r²SCAN predicts that BaIrSiO6 in P312 (+2% uniaxial strain along [11-20]) has a c of 5.780 Å, a ρ of 6.011 g/cm^3, an average distance from each atom to its closest neighbor of 1.908 Å, a shortest O–X distance (X in the first shell) of 1.791 Å, a distance from O to its farthest first-shell neighbor of 1.942 Å and a ⟨ε⊥⟩ of -0.693 %.

SOGGA gives ScSb3S6 in R-3, rhombohedral a conduction-band effective mass of 0.63 m_0.

r²SCAN predicts that CuSiAsS in R3m, rhombohedral has an orientationally averaged effective hole mass (harmonic average) of 0.381 m_0, an arithmetic mean of the Voigt and Reuss shear moduli of 43.53 GPa, a modulus of elasticity (Hill average) of 111.5 GPa, a C11 of 155.2 GPa and a C12 of 57.91 GPa.

HSE06 gives MoNbPd4 in Pmmm, orthorhombic a density of states within about 0.2 eV of the Fermi energy of 0.498 states/eV per atom.

BEEF-vdW predicts that CrTiHfN3 in Imm2, orthorhombic has a computed VBM–CBM gap of 0.00 eV.

MS-B86bl gives TiMoAlN in P-6m2, hexagonal a formation energy per atom of -0.65 eV/atom.

PBEsol predicts that TaGaAs in P4/nmm, tetragonal has an atomic volume of 16.6 A^3/atom.

PBEsol gives Be5NbO6 in C2/m, monoclinic (remark: doubtful: a missing or small moment may come from starting with too little spin, or none) a density of states within about 0.4 eV of the Fermi energy of 0.354 states/eV per atom.

PBEsol predicts that BeAg2GeTe3Se in P1, triclinic (remark: without LO-TO splitting) has a highest Γ-point phonon frequency of 474 cm^-1.

PET-OMAD-S (machine-learned potential) gives ordered Sn0.875Si0.125 in R3m, rhombohedral (+1.5% biaxial strain parallel to (11-20)) a lowest q = 0 optical phonon frequency ν_opt (minus sign if imaginary) of 26.14 cm^-1.

LDA gives Hf3Mn2In in Cmmm, orthorhombic a formation energy per atom of -0.11 eV/atom.

Measurements on unstrained H4NBr (phase II, disordered cubic (CsCl type), P-43m) find a highest zone-centre phonon of 3135 cm⁻¹ (single crystal, 300 K, F2 N-H stretch (nu3), highest Raman-active fundamental, Raman scattering). HSE06+D3 predicts that tetragonal H4NBr (+1.5% strain along [100], no Poisson relaxation) (remark: without LO-TO splitting) has a highest Γ-point phonon frequency of 3297 cm^-1.

RPA@r2SCAN predicts that Mg4TaNbN6 in Cm, monoclinic has a formation energy per atom of -1.11 eV/atom.

HSE06 predicts that half-Heusler DyPdBi (remark: not the ground state) has a density of states within about 0.2 eV of the Fermi energy of 2.324 states/eV per atom, a DOS spin polarization near EF of -98.19 % and a highest spin moment of any atom of 4.948 μ_B.

PET-OMat-S (machine-learned potential) gives HfTi2Ag3 in P4/mmm (on the lattice of HfTi2Zn3) a lowest q = 0 optical phonon frequency ν_opt (minus sign if imaginary) of 89.02 cm^-1.

r²SCAN predicts that ordered PbGe0.5Si3.5 in Imm2, orthorhombic has an elastic Debye temperature θD of 359.3 K.

MACE-MPA-0 (machine-learned potential) predicts that Pt3Se2S6 in P1, triclinic has an arithmetic mean of the Voigt and Reuss shear moduli of 38.76 GPa, a modulus of elasticity (Hill average) of 97.54 GPa, a highest Gamma-point phonon wavenumber of the calculated cell of 442.6 cm^-1, a Poisson's ratio (Voigt–Reuss–Hill average) of 0.258, a longitudinal wave velocity of the polycrystalline aggregate of 3.980 km/s and a polycrystalline transverse sound velocity of 2.272 km/s.

As measured, WS2 (P63/mmc) has a highest zone-centre phonon of 438.3 cm⁻¹ (powder, 300 K, infrared reflectance). GFN1-xTB (tight binding) gives 2H-WS2 (remark: doubtful: it relaxed to a cell whose proportions differ from the given one's by over 8%; without LO-TO splitting) a highest Γ-point phonon frequency of 450 cm^-1.

optB88-vdW gives MgCdZn2O4 in R3m, rhombohedral (remark: doubtful: it includes the strain energy of another functional's geometry) a formation energy per atom of -1.84 eV/atom.

PBEsol predicts that ordered AlAs0.8Sb0.2 in I-4, tetragonal (remark: without LO-TO splitting) has a highest Γ-point phonon frequency of 347 cm^-1.

PBEsol gives In3AlAs3Sb in R3m, rhombohedral a formation energy per atom of -0.16 eV/atom.

r²SCAN predicts that FrRbAg2Te2 in P-3m1, trigonal has a conduction-band effective mass of 0.10 m_0.

Stillinger-Weber (force field) gives Cd5S3Te2 in R3m an atomic volume of 28.2 A^3/atom.

HSE06 gives SrLa2Zn3 in P4/mmm (on the lattice of CaLa2Zn3) a computed VBM–CBM gap of 0.00 eV.